- AlRuZrMg in F-43m: DFT (LDA) density of states within about 0.2 eV of the Fermi energy 0.737 states/eV per atom, average band velocity magnitude at E_F 3.441 10⁵ m/s
- Ti2LaSbO6 in Cm: AM05 density of states within about 0.2 eV of the Fermi energy 0.151 states/eV per atom
- TaMo in Cmmm: DFT-r2SCAN density of states within about 0.2 eV of the Fermi energy 0.714 states/eV per atom, average band velocity magnitude at E_F 6.600 10⁵ m/s
- Be3AlPBi2 in P-6m2: DFT-PBE density of states within about 0.2 eV of the Fermi energy 0.244 states/eV per atom
- InGa in Aem2, +1.2% uniaxial strain along [001]: DFT-r2SCAN density of states within about 0.2 eV of the Fermi energy 0.201 states/eV per atom, strain-induced change in total energy 0.562 meV per atom, uniaxial stress (tension positive) 0.756 GPa
- B2 AlFe, (001) in-plane biaxial strain of -2%: DFT-PBE density of states within about 0.2 eV of the Fermi energy 1.105 states/eV per atom, average band velocity magnitude at E_F 3.014 10⁵ m/s, spin polarization near the Fermi level -77.38 %, maximum local spin moment 0.743 Bohr magnetons, strain-induced change in total energy 7.324 meV per atom, mean in-plane stress (negative in compression) -4.862 GPa [lab value: unstrained AlFe (Pm-3m): ordered moment 0 μB (for Fe)]
- AuSrSi3 in I4mm, (001) in-plane biaxial strain of +1.5%: revPBE+D3(BJ) density of states within about 0.2 eV of the Fermi energy 0.273 states/eV per atom, mean in-plane stress (negative in compression) 1.960 GPa
- Sn2Ge3Pb3 in P3m1: DFT-r2SCAN (remark: doubtful) density of states within about 0.2 eV of the Fermi energy 0.185 states/eV per atom
- CuIr2 in P4/mmm: DFT-r2SCAN density of states within about 0.2 eV of the Fermi energy 1.247 states/eV per atom
- FeSc3Y3Sb2 in Amm2, +2% strain along the [010] axis, no transverse cell relaxation: BLYP density of states within about 0.2 eV of the Fermi energy 1.134 states/eV per atom
- Ta2Cl in C2/m: DFT-r2SCAN density of states within about 0.2 eV of the Fermi energy 0.653 states/eV per atom, average band velocity magnitude at E_F 4.101 10⁵ m/s
- SnCuO2 in P4mm: r2SCAN+D3(BJ) (remark: doubtful) density of states within about 0.2 eV of the Fermi energy 0.272 states/eV per atom
- AuSbPI in Pmc21, under 4 GPa: PBE+D3(BJ) density of states within about 0.2 eV of the Fermi energy 0.448 states/eV per atom
- VCoS2Se2 in P-6m2: PBE+D3(BJ) density of states within about 0.2 eV of the Fermi energy 0.558 states/eV per atom, spin polarization near the Fermi level -25.57 %, maximum local spin moment 0.718 Bohr magnetons
- Ge3C in P2/m, (001) in-plane biaxial strain of -1.2%: DFT-PBE density of states within about 0.2 eV of the Fermi energy 0.175 states/eV per atom, strain-induced change in total energy 2.357 meV per atom, mean in-plane stress (negative in compression) -1.706 GPa
- MoRu2Ge2Si4 in Cm: DFT-PBE density of states within about 0.2 eV of the Fermi energy 0.362 states/eV per atom